Fe5Co(110) slab (space group Cmmm)
functional: r2SCAN meta-GGA
E_surf: 2.67 J m-2

LaPt2Ge2 (space group P21/c)
functional: r2SCAN meta-GGA
volume: 19.5 Å3/atom

Y4RuIn (space group F-43m)
functional: r2SCAN meta-GGA
energy cost of the most favourable interchange of two atoms of different species: 1.28 eV

CsCl-type YIn
functional: r2SCAN meta-GGA
compression modulus: 61 GPa

double perovskite Sr2MgUO6(10-1) slab
functional: r2SCAN meta-GGA
E_surf: 1.09 J m-2

TiWB (space group Cmcm), (111) surface
functional: r2SCAN meta-GGA
E_surf: 3.13 J m-2

Ta2V3C4 (space group C2/m), dilute Se solute
functional: r2SCAN meta-GGA
solution energy of Se on the C site: 2.03 eV
ΔH_sol(Se on C site) at saturation: 3.61 eV
misfit volume of substitutional selenium on the carbon sublattice: 12.6 Å³

Sc3Tl(111) slab (space group Pm-3m)
functional: r2SCAN meta-GGA
vacuum work function: 3.81 eV

SrAg2GeSe4 (space group I222)
functional: the study of doping limits (r2SCAN, against HSE06's band edges)
n-type doping limit below the conduction band minimum: 0.80 eV
E_pin(p-type) − E_VBM: -1.18 eV

YPdAg (space group Pmma), (111) surface
functional: r2SCAN meta-GGA
vacuum work function: 3.73 eV

GdPt2Sn (space group P63/mmc)
functional: r2SCAN meta-GGA
compression modulus: 137 GPa

KPtAs (space group P213)
functional: r2SCAN meta-GGA
formation energy from the elements: -0.65 eV atom⁻¹

HfZr3O8(112) slab (space group P-1)
functional: r2SCAN meta-GGA
E_surf: 1.18 J m-2

Ag2In2SeS3 (space group C2), neutral silver vacancy
functional: r2SCAN+rVV10
total magnetic moment change ΔM upon vacancy formation: 0.00 Bohr magnetons

SrCu2O4 (space group I41/a), pH: 7
functional: a Pourbaix diagram (r2SCAN, with tabulated energies of ions and oxides)
Gibbs free energy relative to the stable Pourbaix phases at 0 V and pH 7: 0.80 eV atom⁻¹
dissolved plus gaseous atom fraction on an O- and H-free basis (pH = 7, E = 0 V): 33 %
PBR based on oxygen-containing solid products (pH 7, 0 V): 0.0

Li7In2 (space group P-3m1)
functional: r2SCAN meta-GGA
rigidity modulus: 12 GPa
modulus of elasticity in tension: 30 GPa

TiCuAl(213) slab (space group Amm2)
functional: r2SCAN meta-GGA
E_surf: 1.95 J m-2

Sr6Co5O15 (space group R32)
functional: r2SCAN meta-GGA
remark: the magnetic order is undecided
largest site-resolved magnetic moment: 0.92 Bohr magnetons
saturation magnetization: 0.11 T
abs(P(EF)): 100 %
energy gain of the FM state over the most stable alternative spin configuration: 1 meV per magnetic atom

Cu2ZrTe3 (space group C2/m)
functional: r2SCAN meta-GGA
compression modulus: 44 GPa

AgCuHgGeTe4 (space group I-4), oxygen interstitial
functional: the study of a defect (r2SCAN, against HSE06's band edges)
defect formation energy E_f (EF at midgap, most favorable chemical potentials): 1.63 eV
interstitial formation energy at mid-gap (elemental reference): -1.08 eV

RaErAuSe3 (space group Cmcm)
functional: HSE06 hybrid DFT
remark: 4f levels left out
calculated Eg^dir: 2.07 eV

CuGa3As2Te2 (space group C2)
functional: r2SCAN+rVV10
net magnetic moment μ: 0.00 μB per atom

Th2CN(10-17) slab (space group R-3m)
functional: r2SCAN meta-GGA
E_surf: 1.18 J m-2

Sm3Ni6Sb5 (space group Pmmn)
functional: r2SCAN meta-GGA
formation energy from the elements: -0.69 eV atom⁻¹